[GFN1-xTB (tight binding)] rutile (TiO2), +2.4% uniaxial strain along [001]: volume = 9 Å3/atom [experiment: unstrained TiO2 (P42/mnm): volume = 10.39 Å³/atom (diffraction)]
[HSE06@PBE] GaIn2P3 (space group Imm2, #44), -1.6% uniaxial strain along [010]: calculated energy band gap = 1.6 eV
[DFT (PBEsol)] Cu2Ni2Co (space group R3m, #160), at 15 GPa: density of states N(E) averaged over approximately E_F ± 0.2 eV = 0.895 states/eV per atom, spin polarization ratio near the Fermi energy = -50.56 %, highest spin moment of any atom = 1.531 μB
[DFT (r2SCAN)] BaAl2ZrO6 (space group P4/mmm): hole conductivity effective mass (directional harmonic mean) = 1.823 mₑ
[DFT (PBEsol)] MnCo (space group Pmmn, #59): density of states N(E) averaged over approximately E_F ± 0.2 eV = 1.528 states/eV per atom
[DFT (PBEsol)] YScSi2O7 (space group C2), +2% uniaxial strain along [100], other dimensions held: softest optical mode frequency at q = 0 (negative if unstable) = 119.3 cm^-1, relative permittivity ε_r (electronic contribution, averaged over directions) = 3.465, mean long-wavelength refractive index = 1.861
[DFT (PBE)] NiCo2Si6 (space group I4/mmm, #139), -1.2% biaxial strain in the (001) plane: density of states N(E) averaged over approximately E_F ± 0.2 eV = 0.256 states/eV per atom, ΔE vs. the undeformed cell = 2.405 meV/atom, half-trace of the in-plane stress tensor (compression negative) = -2.451 GPa
[DFT-LDA] NiRu3Li4O8 (space group R-3m, #166): density of states N(E) averaged over approximately E_F ± 0.4 eV = 0.559 states/eV per atom, spin polarization ratio near the Fermi energy = -29.18 %, highest spin moment of any atom = 1.473 μB
[DFT (PBE)] Hg2Zn2S3Se (space group Pmm2, #25): lattice parameter a = 4.077 Å, b-axis lattice constant = 8.104 Å, c = 5.862 Å, ρ_calc = 6.061 g/cc, average nearest-neighbor distance ⟨d_NN⟩ = 2.448 Å, d_min(Se–first shell) = 2.477 Å
[DFT-LDA] MoVO5 (space group P4/n, #85), +1.2% biaxial strain in the (001) plane: density of states N(E) averaged over approximately E_F ± 0.4 eV = 0.350 states/eV per atom, highest spin moment of any atom = 0.000 μB [experiment: unstrained MoVO5 (P4/n): ordered moment = 0.41 μB (for V, 2 K, neutron powder diffraction)]
[DFT (PBE)] GaIn3O6 (space group R3, #146), -1% biaxial strain in the (0001) plane: strain perpendicular to the (0001) plane = 0.939 %
[DFT (PBEsol)] CoFe3 (space group Imm2, #44) (remark: doubtful): formation energy = 0.0 eV atom⁻¹
[MACE-MPA-0+D3(BJ) (machine-learned potential)] Sb2Te3 (space group R-3m, #166), -4.5% biaxial strain in the (0001) plane (remark: without LO-TO splitting): highest phonon wavenumber at q = 0 (without LO–TO splitting) = 184 cm^-1 [experiment: unstrained Sb2Te3 (rhombohedral, R-3m): highest zone-centre phonon = 165 cm⁻¹ (Raman spectroscopy)]
[DFT (PBEsol)] HfNF (space group F-43m), -3.6% uniaxial strain along [111], other dimensions held (remark: without LO-TO splitting): highest phonon wavenumber at q = 0 (without LO–TO splitting) = 581 cm^-1
[DFT (PBE)] NbHf (space group Pm-3m, #221): volume = 20 Å3/atom
[DFT (r2SCAN)] NbHfCN (space group P-6m2, #187): density of states N(E) averaged over approximately E_F ± 0.2 eV = 0.376 states/eV per atom, Fermi velocity averaged over the Fermi surface = 6.231 10⁵ m/s
[DFT (PBEsol)] Ga2Nb (space group I4/mmm, #139), at 9 GPa: volume = 15 Å3/atom
[DFT (PBEsol)] ZnS (space group P63mc), +2% biaxial strain in the (0001) plane: volume = 20 Å3/atom [experiment: unstrained ZnS (16-layer polytype, P63mc): volume = 19.78 Å³/atom (diffraction)]
[DFT (r2SCAN)] Cr3YSr2O8 (space group P4/mmm, #123): net magnetic moment μ = 0.0 μB per atom
[PET-MAD-S 1.6 (machine-learned potential)] B5N2Sb2As (space group C2, #5): formation energy = 0.3 eV atom⁻¹
[DFT (PBEsol)] CoAgGa (space group P3m1), spins ferromagnetic: density of states N(E) averaged over approximately E_F ± 0.4 eV = 0.818 states/eV per atom, spin polarization ratio near the Fermi energy = -48.71 %, highest spin moment of any atom = 1.170 μB
[Stillinger-Weber (force field)] Cd4HgS3Se2 (space group R3m, #160): softest optical mode frequency at q = 0 (negative if unstable) = 39.04 cm^-1
[PBE+SOC] Hf2N2S (space group P63/mmc): hole conductivity effective mass (directional harmonic mean) = 0.434 mₑ
[PET-OMat-S (machine-learned potential)] vacancy-ordered double perovskite Cs2SnCl6 (space group Fm-3m), -1.2% biaxial strain in the (001) plane: ΔE vs. the undeformed cell = 0.456 meV/atom, half-trace of the in-plane stress tensor (compression negative) = -0.178 GPa
[DFT (r2SCAN)] pyrochlore Y2Ge2O7 (remark: doubtful: the k-points may have missed a band edge, or a crossing of bands): calculated energy band gap = 4.0 eV
[PET-MAD-S 1.6+D3(BJ) (machine-learned potential)] HgCdI4 (space group P-4m2, #115): softest optical mode frequency at q = 0 (negative if unstable) = 14.84 cm^-1
[DFT (PBEsol)] rhombohedral KNbO3 (space group R3m): static dielectric constant ε_0 = 45 [experiment: KNbO3 (Amm2): static permittivity = 700 (293 K, approximate value)]
[DFT (PBEsol)] AlGaN2 (space group P3m1, #156): calculated E_g^dir = 2.844 eV
[PET-OMat-S (machine-learned potential)] CdSbAlS4 (space group I-4, #82), at 6 GPa: volume = 22 Å3/atom
[DFT (PBE)] CuAu-type GaInAs2: volume = 27 Å3/atom
[DFT (PBEsol)] ZnMg2CdO4 (space group Amm2, #38), +1.2% biaxial strain in the (001) plane: lattice parameter a = 3.371 Å, b-axis lattice constant = 7.982 Å, c = 8.111 Å, ρ_calc = 4.420 g/cc, average nearest-neighbor distance ⟨d_NN⟩ = 1.993 Å, d_min(Zn–first shell) = 1.994 Å
[PET-OMat-S (machine-learned potential)] monoclinic ZrO2 (space group P21/c), +1.2% shear strain between [010] and [001]: ΔE vs. the undeformed cell = 0.434 meV/atom, shear stress τ = 0.960 GPa